Q: What does SOGGA give for ordered Zn₀.₂Hg₀.₈Se₀.₄Te₀.₆ [I4̄m2]?
A: The mean atomic volume is 30.6 A^3/atom.

Q: What does HSE03 give for FeAu₂In [Pmmm]?
A: The mean atomic volume is 17.6 A^3/atom.

Task: estimate the PET-OMat-S (machine-learned potential) result for Cu₆AlGe [P4/mmm].
Answer: mean atomic volume 12.6 A^3/atom

Q: What does PET-OMat-S (machine-learned potential) give for Co₅Cu [P2/m] (+3% (010) biaxial strain)?
A: The mean atomic volume is 11.5 A^3/atom.

Task: estimate the EAM (force field) result for TaMoCo₄ [P3̄m1].
Answer: mean atomic volume 13.0 A^3/atom

Q: What does r²SCAN give for Ni₃Cu₂Ga [Cmmm] (ε_[001] = +1%, uniaxial)?
A: The mean atomic volume is 11.2 A^3/atom.

Task: estimate the r²SCAN result for ordered In₀.₆Al₀.₄As₀.₄Sb₀.₆ [R3m].
Answer: mean atomic volume 30.1 A^3/atom

Task: estimate the HSE result for MoNi₃ [Pm3̄n].
Answer: mean atomic volume 11.6 A^3/atom
Experiment gives MoNi3 (Pmmn) a volume of 11.90 Å³/atom (diffraction).